Within PBE+rVV10L, Zr3GeO8 (C2/m) is found to have a hole mass (harmonic mean over directions) of 2.079 m_e.

ordered LiCd0.5Zn0.5P (R3m) (-4.5% uniaxial strain along [1-100], other dimensions held) was studied in GGA-PBE, where its hole mass (harmonic mean over directions) equals 0.246 m_e, its energy relative to the unstrained cell equals 13.89 meV/atom and its uniaxial stress, positive in tension equals -5.767 GPa.

ordered Cd0.75Mg0.25S0.75Se0.25 (R3m) was studied in PBEsol+U, where its hole mass (harmonic mean over directions) equals 0.367 m_e.

ordered YTa0.5Nb0.5O4 (P2) (at 8 GPa) was studied in GGA-PBEsol, where its hole mass (harmonic mean over directions) equals 1.785 m_e.

ordered NaTa0.5Nb0.5O3 (Fm-3m) was studied in GGA-PBEsol (remark: doubtful), where its hole mass (harmonic mean over directions) equals 1.616 m_e.

GeSc2Se2Te2 (I-4m2) (+1% biaxial strain in the (001) plane) was studied in GGA-PBE, where its hole mass (harmonic mean over directions) equals 0.293 m_e.

Cd2MgS3 (P3m1) (+3.6% biaxial strain in the (0001) plane, other dimensions held) was studied in WC, where its hole mass (harmonic mean over directions) equals 0.443 m_e.

ordered Ga0.25Al0.75N (Pm) (-2% biaxial strain in the (010) plane) was studied in r²SCAN, where its hole mass (harmonic mean over directions) equals 0.688 m_e, its energy relative to the unstrained cell equals 11.28 meV/atom and its mean in-plane stress, positive in tension equals -8.491 GPa.

ZrSnO4 (Cmmm) was studied in TASK, where its hole mass (harmonic mean over directions) equals 1.942 m_e.

ordered Sn0.0625Ge0.0625Si0.875 (P-42m) was studied in GGA-PBEsol (remark: doubtful: the gap is so narrow that the bands may be inverted), where its hole mass (harmonic mean over directions) equals 0.229 m_e.

CsPbBr3 (cesium lead tribromide) (Amm2) (-1.2% uniaxial strain along [010]) was studied in DFT-LDA, where its hole mass (harmonic mean over directions) equals 0.206 m_e. Experiment gives unstrained CsPbBr3 (Pnma) a hole mass of 0.24 m_e (single crystal, angle-resolved photoelectron spectroscopy).

NaTaN2 (R-3m) was studied in LDA+U (remark: doubtful), where its hole mass (harmonic mean over directions) equals 0.309 m_e.

BaCaOSe (P4/mmm) (at 3 GPa) was studied in DFT-LDA (remark: doubtful), where its hole mass (harmonic mean over directions) equals 1.025 m_e.

InGa2AlO6 (R3) was studied in DFT-LDA (remark: doubtful), where its hole mass (harmonic mean over directions) equals 1.592 m_e.

Within PBE+D3(BJ), AgH2AlCO5 (Imma) (remark: doubtful) is found to have a hole mass (harmonic mean over directions) of 2.051 m_e.

Ag3Na5O4 (I4/mmm) was studied in GGA-PBE (remark: doubtful), where its hole mass (harmonic mean over directions) equals 2.087 m_e.

Within AM05, löllingite-type ruthenium diarsenide is found to have a hole mass (harmonic mean over directions) of 0.284 m_e.

Within PBE+D3(BJ), PbSnP2 (R3m) is found to have a hole mass (harmonic mean over directions) of 0.405 m_e.

ordered K0.5Li0.5NbO3 (R3) was studied in GGA-PBE, where its hole mass (harmonic mean over directions) equals 1.672 m_e.

Within DFT-LDA, LaYSc2O6 (Cm) (+2.25% uniaxial strain along [100]) is found to have a hole mass (harmonic mean over directions) of 1.647 m_e, an energy relative to the unstrained cell of 2.876 meV/atom and a uniaxial stress, positive in tension of 3.131 GPa.

Within GGA-PBE, Hf2ZrGe3N8 (P1) (remark: doubtful) is found to have a hole mass (harmonic mean over directions) of 2.556 m_e.

Within GGA-PBEsol, Li2TaNbO6 (R-3) is found to have a hole mass (harmonic mean over directions) of 1.775 m_e.

ordered ZnS0.8Te0.2 (I-4m2) was studied in GGA-PBEsol, where its hole mass (harmonic mean over directions) equals 0.452 m_e.

ordered Mg0.5Cd0.5Ga0.5Al1.5O4 (R3m) was studied in GGA-PBEsol, where its hole mass (harmonic mean over directions) equals 1.206 m_e.